WMoSe4 (Pmma), -1% isotropic strain within the (100) plane / MACE-MPA-0+D3(BJ) (machine-learned potential) / mean atomic volume 20.3 Å³ per atom
HfZr3N4 (C2/m) / DFT-PBE / E_f -1.77 eV atom⁻¹
Zn4SnSeTe4 (P4mm) / DFT-PBE / cell parameter a 3.939 angstrom / lattice constant c 18.41 angstrom / density 5.638 g/cm^3 / mean nearest-neighbor separation 2.819 angstrom
KVO2S (P4mm) / PET-OMat-S (machine-learned potential) / mean atomic volume 17.5 Å³ per atom
TaGe2 (I4/mmm), +3% uniaxial strain along [100], other dimensions held / PET-OMat-S (machine-learned potential) / lowest Γ-point phonon frequency excluding acoustic modes (imaginary reported as negative) 137.7 cm-1
calcite-type VBO3 (R-3c) / HSEsol / maximum spin magnetic moment on a single atom 1.601 μB
Ca2Cr6P5 (I4/mmm) / DFT-PBE / E_f -0.53 eV atom⁻¹
Cd5S3Se2 (Cm), -3% isotropic strain within the (001) plane / DFT (r2SCAN) / orientationally averaged effective hole mass (harmonic average) 0.306 m_e
AlGa3O6 (Pm) / DFT-PBE (remark: doubtful: it includes the strain energy of another functional's geometry) / E_f -1.92 eV atom⁻¹
Pb3SnHf2O9 (P4/mmm) / DFT-PBEsol (remark: doubtful) / orientationally averaged effective hole mass (harmonic average) 1.657 m_e
Ag5CuSn2 (Pmm2) / DFT-PBE / cell parameter a 4.816 angstrom / unit-cell parameter b 5.949 angstrom / lattice constant c 5.214 angstrom / density 9.341 g/cm^3 / mean nearest-neighbor separation 2.925 angstrom / shortest Cu–neighbor distance in the first coordination shell 2.924 angstrom
PtV2P2Br2 (C2/m), -1% strain applied along the [100] axis / SevenNet-l3i5 (machine-learned potential) / mean atomic volume 19.6 Å³ per atom
Sc3InAlN5 (C2/c) / WC (remark: doubtful: it includes the strain energy of another functional's geometry) / energy per atom referenced to the Imm2 atomic arrangement -15.09 meV/atom
fluorite-type SiO2 (Fm-3m) / SCAN (remark: doubtful: it includes the strain energy of another functional's geometry) / energy difference ΔE with respect to the C2221 phase 1283 meV/atom
HfGe2SiO8 (C2) / rSCAN (remark: doubtful: it includes the strain energy of another functional's geometry) / E_f -2.42 eV atom⁻¹
B3 AlSb / DFT-PBEsol / mean atomic volume 29.3 Å³ per atom; vs experimental value: volume 28.86 Å³/atom (diffraction)